Computed values

Zr5Ru4In [P4/mmm], +1.2% uniaxial strain along [100]
functional: PET-OMAD-S (machine-learned potential)
atomic volume: 18.0 Å3/atom

Ti3Cu4 [I4/mmm], +1.2% biaxial strain in the (001) plane
functional: r2SCAN
atomic volume: 13.9 Å3/atom
experiment: unstrained Ti3Cu4 (I4/mmm): volume 13.86 Å³/atom (diffraction)

trigonal CuIn3 [No. 156]
functional: PET-MAD-S 1.6 (machine-learned potential)
atomic volume: 21.9 Å3/atom

cubic BaAlBr6 [No. 225], at 6 GPa
functional: AM05
atomic volume: 36.8 Å3/atom

Ir7Ni [Fm-3m], +1.5% uniaxial strain along [110]
functional: PET-OMat-S (machine-learned potential)
atomic volume: 14.3 Å3/atom

orthorhombic Fe2LaO [No. 74]
functional: PBEsol
atomic volume: 14.7 Å3/atom

tetragonal Ir3NiSi2 [No. 115]
functional: MACE-MPA-0 (machine-learned potential)
atomic volume: 14.5 Å3/atom

body-centered cubic metallic rhodium
functional: PET-OMat-S (machine-learned potential)
atomic volume: 14.5 Å3/atom
experiment: Rh (Fm-3m): volume 13.75 Å³/atom (diffraction)

monoclinic In4Se5S3 [No. 8], Cm order with 52% unlike pairs
functional: MACE-MPA-0+D3(BJ) (machine-learned potential)
atomic volume: 24.5 Å3/atom

Sr4BiBr5 [C2/m]
functional: PET-MAD-S 1.6 (machine-learned potential)
atomic volume: 38.5 Å3/atom

rhombohedral SrPd4O8 [No. 166], +3% biaxial strain in the (0001) plane
functional: BEEF-vdW
atomic volume: 16.1 Å3/atom

orthorhombic La3Pb4 [No. 71]
functional: HSE06
atomic volume: 33.9 Å3/atom

monoclinic Sn5S2SeTe2 [No. 12]
functional: r2SCAN
atomic volume: 28.0 Å3/atom

cubic CrRuFeGa [No. 216]
functional: WC
atomic volume: 12.2 Å3/atom

rhombohedral Pb2Zn3Se5 [No. 160], at 3 GPa
functional: r2SCAN
atomic volume: 26.6 Å3/atom

tetragonal Hf3FeRh2 [No. 123]
functional: r2SCAN
atomic volume: 16.7 Å3/atom

LaPdCuZn [R3m], -0.5% biaxial strain in the (0001) plane
functional: r2SCAN+rVV10
atomic volume: 19.6 Å3/atom

orthorhombic hafnium orthosilicate (HfSiO4) [No. 65], +2.4% biaxial strain in the (010) plane
functional: HSE06
atomic volume: 10.5 Å3/atom
experiment: unstrained HfSiO4 (I41/amd): volume 10.73 Å³/atom (diffraction)

tetragonal Pd4CuNiIn6 [No. 139]
functional: HSEsol
atomic volume: 16.4 Å3/atom

trigonal HgBe7S5Se3 [No. 156]
functional: WC
atomic volume: 16.5 Å3/atom

AgHgSI [Pmma], +1.6% biaxial strain in the (001) plane
functional: PET-OMat-S (machine-learned potential)
atomic volume: 31.3 Å3/atom
experiment: unstrained AgHgSI (Pmma): volume 29.06 Å³/atom (diffraction)

monoclinic Na2LuScTe4 [No. 10]
functional: PBEsol
atomic volume: 28.9 Å3/atom

Hf3Sn2S3Se7 [P3m1]
functional: r2SCAN+rVV10
atomic volume: 24.9 Å3/atom

monoclinic ZrTiMoO6 [No. 8]
functional: PBEsol
atomic volume: 10.5 Å3/atom